DFT results

Ru3Pd3Al5Sn (Cmm2), (001)-plane biaxial strain: +1% by PBEsol -> mean atomic volume 14 Å³/atom
FeCo3Ni (Pmm2), constrained to the IrCo3Ni lattice by PBEsol+DMFT -> largest lasting magnetic moment of any d shell in the paramagnetic regime 2.009 Bohr magnetons, max. d-shell μ_inst 2.494 Bohr magnetons
Mg2ZnHgSSe3 (Pm), at 4 GPa by LMBJ -> me* 0.21 m0
Fe4Co2PdNi (P4mm), at 6 GPa by LDA -> electronic density of states near the Fermi level (within about 0.2 eV) 0.971 states/eV per atom, electron spin polarization in an energy window around EF -66.82 %, maximum spin magnetic moment on a single atom 2.712 Bohr magnetons
Mg4Be3S6Se (R3m) by SevenNet-0 (machine-learned potential) -> mean atomic volume 20 Å³/atom
ordered Ga0.375Al0.625P0.125As0.875 (Pm), uniaxially strained by -1.6% along [001] by HSE06 -> unit-cell parameter a 6.941 Å, lattice constant b 4.004 Å, unit-cell edge length c 13.04 Å, calculated density 4.183 g cm⁻³, average nearest-neighbor distance 2.421 Å, minimum first-shell distance around P 2.361 Å
C14H18Cu2Cl4N2 (C2/m) by rVV10 -> heat of formation -0.2 eV/atom
TiPtCoCu (Pmmm) by PBEsol -> mean atomic volume 13 Å³/atom
ordered PtTiMo0.5W0.5S6 (C2), constrained to the Pt2Sn2MoWS12 lattice by r2SCAN+rVV10 -> net magnetic moment μ 0.2 Bohr magnetons per atom
ordered PbHf0.5Zr0.5O3 (Fm-3m) by QSGW -> calculated electronic band gap 4.2 eV
magnesium zirconium trioxide (P4mm), constrained to the MgTiO3 lattice by r2SCAN -> average nearest-neighbor distance 1.972 Å, mean Zr-site bond distance (CN = 5) 1.975 Å
Co4Ga (I4/m), non-spin-polarized by r2SCAN -> electronic density of states near the Fermi level (within about 0.4 eV) 1.505 states/eV per atom, ΔE vs. the FM-initialized calculation 337.2 meV per Co atom
Mg8Ag6AlSn (I4/mmm) by PET-OMAD-S (machine-learned potential) (remark: doubtful: it relaxed to a cell whose proportions differ from the given one's by over 8%) -> Hill-averaged shear modulus GH 18.90 GPa, Young's modulus E in the Hill approximation 51.41 GPa, c11 100.3 GPa, c12 27.18 GPa, c13 57.58 GPa, c33 65.86 GPa
PdMnO2 (R-3m) by PET-OMat-S (machine-learned potential) -> lowest optical-branch frequency at the BZ center (negative for an imaginary mode) -203.4 cm⁻¹
Cs4KCuO2S (P4/mmm) by GW (G₀W₀@r2SCAN) -> calculated electronic band gap 2.0 eV
Ca2Co2SiN (Immm), (010)-plane biaxial strain: -1% by MS1 -> electronic density of states near the Fermi level (within about 0.2 eV) 0.467 states/eV per atom
WCoNi2Al4 (P4/mmm) by PET-OMat-S (machine-learned potential) (remark: doubtful: it relaxed to a cell whose proportions differ from the given one's by over 8%) -> lowest optical-branch frequency at the BZ center (negative for an imaginary mode) 63.37 cm⁻¹
Ba2PtNiZn6 (Fm-3m) by SevenNet-l3i5 (machine-learned potential) -> mean atomic volume 23 Å³/atom
Pd8AgAu (P2/m), on the lattice of Cu8AgAu by HSE03 -> calculated electronic band gap 0.0 eV
orthorhombic tricopper germanide, uniaxially strained by -1% along [100] by PBEsol -> electronic density of states near the Fermi level (within about 0.2 eV) 0.276 states/eV per atom, E_strained − E_unstrained 0.633 meV per atom, applied uniaxial stress (σ > 0 for tension) -1.510 GPa
CdSiSbAs (I212121) by PBEsol -> mean atomic volume 27 Å³/atom
La4In5Te13 (Pbam) by SevenNet-0 (machine-learned potential) -> heat of formation -0.9 eV/atom
Co2RhNi2Al5 (Amm2), (010)-plane biaxial strain: -1% by r2SCAN -> unit-cell parameter a 2.818 Å, lattice constant b 4.109 Å, unit-cell edge length c 20.25 Å, calculated density 6.701 g cm⁻³, average nearest-neighbor distance 2.442 Å, minimum first-shell distance around Rh 2.491 Å
zinc tantalate (C2) by r2SCAN (remark: doubtful) -> mh* (harmonic average over directions) 1.984 m0
CuPS3 (P42/mnm), at 1 GPa by N12-SX -> calculated minimum direct band gap 2.494 eV [measured: CuPS3 (P42/mnm) at ambient pressure: band gap 2.2 eV (298 K, UV-vis diffuse reflectance)]
ordered Sn0.75Ge0.25Se (R3m) by PET-MAD-S 1.6 (machine-learned potential) -> c44 15.06 GPa, ν_VRH 0.214, polycrystalline longitudinal sound velocity 2.198 km s⁻¹, aggregate shear-wave velocity VS 1.325 km s⁻¹, Debye temperature ΘD from the average sound velocity 143.1 K
Mg5Sn2 (C2/m) by PBEsol -> calculated electronic band gap 0.0 eV
tetragonal CaTiO3 (I4/mcm), +1.5% uniaxial strain along [110] by r2SCAN (remark: doubtful) -> mh* (harmonic average over directions) 1.962 m0
Na3Cu3P2Se2S6 (P1) by MACE-MPA-0 (machine-learned potential) -> heat of formation -0.5 eV/atom
Ta6PtAl (Pm-3) by r2SCAN+rVV10 -> electronic density of states near the Fermi level (within about 0.2 eV) 1.084 states/eV per atom
Ta4CoNi3Si4 (Pmm2) by PBEsol (remark: without LO-TO splitting) -> highest optical phonon frequency at Γ 374 cm⁻¹
HfZrIr2Co2In2 (P-4m2) by LDA -> net magnetic moment μ 0.2 Bohr magnetons per atom